Simulation summary

Compound & Symmetry & System & expt. & Method & Remark & Total magnetic moment per atom [Bohr magnetons per atom] \\
\hline
CrPI & R3m & - & - & rev-vdW-DF2 & - & 0.7 \\
L10 CoNi & P4/mmm & (110) surface, 8.6 Å film & - & LDA & - & 1.2 \\
ScMnAu4 & C2/m & (010) surface, 3.6 Å film & - & PBE & - & 0.8 \\
MnFe2Co2 & C2/m & - & - & PBEsol & - & 2.1 \\
Co3Ge2 & P-6m2 & - & - & SCAN & - & 0.6 \\
Y3TiO6 & R3 & - & - & PBEsol & - & 0.1 \\
nickel & - & - & saturation moment per atom 0.6 μB (bulk) & PBEsol & - & 0.6 \\
spinel ZnNi2O4 & - & - & - & PBEsol+U & - & 0.3 \\
IrMn & P4/mmm & - & - & BLYP & - & 0.5 \\
CoNiCu(11-20) slab & P3m1 & slab thickness = 6.3 Å & - & PBE & - & 0.8 \\
WC-type vanadium(IV) carbide & - & - & - & PBEsol & - & 0.3 \\
ZrTiCoSi2(100) slab & I-4m2 & slab thickness = 7.6 Å & - & PBE & - & 0.2 \\
α-elemental iron & - & - & saturation moment per atom 2.2 μB (bcc, 0 K) & PBE & - & 2.1 \\
CoAg & P-6m2 & (11-20) surface, 4.1 Å film & - & PBE & - & 0.9 \\
CoPd & P-6m2 & - & CoPd (alloy, Fm-3m): saturation moment per atom 1.165 μB (magnetic induction) & PBE & - & 1.1 \\
nickel tungsten oxide & P2/c & - & - & PBEsol+U & not the ground state & 0.3 \\
CoZnTe2 & R3m & - & - & PBEsol & - & 0.4 \\
Fe3Si & Fm-3m & (110) surface, 5.9 Å film & - & PBEsol & - & 1.5 \\
cobalt metal(110) slab & Fm-3m & slab thickness = 7.5 Å & - & LDA & - & 1.6 \\
NiFe2Co & P-6m2 & - & - & r²SCAN & - & 2.0 \\
RhCo & P-6m2 & - & - & rSCAN & - & 1.3 \\
CoTi & - & film, in (110) orientation,, thickness ≈ 12 Å, Pt substituted for the outermost Ti & - & PBEsol & - & 0.2 \\
MgCuClBr3 & Cm & 2D slab, 2L & - & LDA & - & 0.0 \\
monostrontium ruthenate & I4/mcm & - & SrRuO3 (Pnma): saturation moment per atom 0.32 μB & PBE & - & 0.3 \\
Gd4Lu3ScO12 & P-1 & - & - & HSE06 & - & 1.4 \\
MnFeNi2 & P4mm & (110) surface, 3.5 Å film & - & PBE & - & 2.1 \\
VSnSe4 & P2/m & 2D slab, 2L & - & PBE+D3(BJ) & - & 0.1 \\
O3-type sodium thiochromite(11-20) slab & R-3m & slab thickness = 5.3 Å & - & HSEsol & - & 0.6 \\
calcium ruthenium trioxide & Pnma & - & - & PBE & - & 0.3 \\
FeSe & P63mc & (10-10) surface, 13.5 Å film & - & PBE & not the ground state & 1.3 \\
CsCl-type GdCd(110) slab & Pm-3m & slab thickness = 21.0 Å & - & PBEsol & - & 3.8 \\
vanadium(IV) selenide & P-3m1 & - & - & vdW-DF-cx & not the ground state & 0.0 \\